First-principles data

* hexagonal VN (P6$_3$mc, hexagonal), on the lattice of AlN: r2SCAN theoretical band-gap energy 0.00 eV; vs measured: unstrained VN (NaCl type, Fm-3m): band gap 0 eV (a metal, no gap)
* CuGeSb2Te5 (P3m1): PBE+SOC theoretical band-gap energy 0.00 eV
* NaBiCl4, sheet: HSEsol theoretical band-gap energy 3.71 eV
* rhombohedral AuGaO$_2$ (R-3m, rhombohedral): LDA theoretical band-gap energy 0.00 eV
* B20 RuSi: GW (G0W0@PBE) theoretical band-gap energy 0.39 eV; vs measured: band gap 0.26 eV (electrical transport)
* cubic ScPb$_2$BiO$_6$ (Fm-3m, cubic): LDA theoretical band-gap energy 1.54 eV
* monoclinic W$_2$SSe$_3$ (C2/m, monoclinic): SCAN theoretical band-gap energy 1.09 eV
* tetragonal IrCoNiSi$_6$ (I4mm, tetragonal), -3% biaxial strain in the (001) plane: r2SCAN theoretical band-gap energy 0.00 eV
* hexagonal BiAgO$_2$ (P6$_3$/mmc, hexagonal): HSE03 theoretical band-gap energy 1.50 eV
* tetragonal B$_2$NAs (P-4m2, tetragonal): rVV10 (remark: doubtful: the gap is so narrow that the bands may be crossed or inverted) theoretical band-gap energy 0.10 eV
* trigonal BaGaGeH (P3m1, trigonal): HSE06 theoretical band-gap energy 0.81 eV
* B1 MgS: HSE06@PBE theoretical band-gap energy 3.86 eV
* triclinic SiPCl (P1, triclinic), +1.6% uniaxial strain along [001], other dimensions held: r²SCAN+D3(BJ) theoretical band-gap energy 0.92 eV
* orthorhombic TaZrCN (Pmm2, orthorhombic), at 4 GPa: r2SCAN theoretical band-gap energy 0.00 eV
* cubic Ca$_2$HfZrO$_6$ (Fm-3m, cubic): PBEsol theoretical band-gap energy 3.47 eV
* orthorhombic WVO$_4$ (Pmn2$_1$, orthorhombic), +3% biaxial strain in the (010) plane, other dimensions held: PBE theoretical band-gap energy 0.00 eV
* VBr$_3$, isolated sheet, +1.5% biaxial strain in its plane: HSE06 theoretical band-gap energy 2.28 eV
* cubic GeC$_7$ (P-43m, cubic): HSEsol theoretical band-gap energy 3.39 eV
* monoclinic Na$_2$HPO$_4$ (P2$_1$, monoclinic): r²SCAN+rVV10 theoretical band-gap energy 5.64 eV
* hexagonal VB$_2$ (P6/mmm, hexagonal), on the lattice of TiB2: BLYP theoretical band-gap energy 0.00 eV; vs measured: unstrained VB2 (P6/mmm): band gap 0 eV (a metal, no gap)
* CoNi4Si10 (R-3m): WC theoretical band-gap energy 0.00 eV
* SnGeSb$_4$Te$_8$, isolated sheet: HSE03 (remark: doubtful: the k-points may have missed a band edge, or a crossing of bands) theoretical band-gap energy 0.68 eV
* tetragonal RuNiGe$_2$ (P4/mmm, tetragonal): WC theoretical band-gap energy 0.00 eV
* monoclinic TaNb$_7$C$_4$N$_4$ (C2, monoclinic), +2.4% biaxial strain in the (001) plane: LDA theoretical band-gap energy 0.00 eV
* orthorhombic ScPb$_2$TaO$_6$ (Pmm2, orthorhombic): PBEsol theoretical band-gap energy 2.40 eV
* trigonal ZrSiC$_2$ (P3m1, trigonal), +1.6% biaxial strain in the (0001) plane, other dimensions held: LDA theoretical band-gap energy 0.87 eV
* δ′-NbN (P6$_3$/mmc, hexagonal), started as P63/mmc (form 2): r2SCAN theoretical band-gap energy 0.00 eV; vs measured: NbN (δ, cubic, Fm-3m): band gap 0 eV (a metal, no gap)
* trigonal GeSi$_2$C$_3$ (P3m1, trigonal): HSE06@PBE theoretical band-gap energy 2.20 eV
* Zn4S3Se (P3m1): HSE06@PBE theoretical band-gap energy 2.73 eV
* orthorhombic TiSi$_2$O$_6$ (C222, orthorhombic), -1.5% biaxial strain in the (100) plane: RPBE+U theoretical band-gap energy 4.69 eV
* trigonal MgSc$_2$C$_2$ (P-3m1, trigonal): PBE theoretical band-gap energy 0.00 eV
* cubic Li$_3$Ag (Fm-3m, cubic), +2.4% biaxial strain in the (001) plane, other dimensions held: PBE+D3(BJ) theoretical band-gap energy 0.00 eV